compound & space group & system & method & remark & result & measured \\
\hline
In3AuO6 & P-1 & at 2 GPa & PBEsol & - & calculated minimum direct energy gap 1.404 eV & - \\
Se & P2_1, #4 & - & QSGW & - & calculated minimum direct energy gap 1.204 eV & Se (P3221): smallest direct gap 1.95 eV (at an unstated temperature) \\
strontium gold oxide SrAuO2 & Cmmm, #65 & - & HSE06 & doubtful & calculated minimum direct energy gap 0.527 eV & - \\
palladium selenide Pd2Se3 & Cmcm, #63 & - & B3PW91 & - & calculated minimum direct energy gap 1.374 eV; optical transition energy (median) 3.820 eV & - \\
Hg4MgS4Te & I-4m2, #119 & - & HSE06 & - & calculated minimum direct energy gap 0.364 eV & - \\
potassium aluminum selenide KAlSe2 & I-42d, #122 & - & evGW@r2SCAN & - & calculated minimum direct energy gap 4.936 eV & - \\
CdK2SiTe4 & I-42m, #121 & (110) plane strained biaxially by +3% & RS-DDH & - & calculated minimum direct energy gap 2.272 eV & - \\
Ge6SSe4Te & P3m1, #156 & - & sX-LDA & - & calculated minimum direct energy gap 0.748 eV & - \\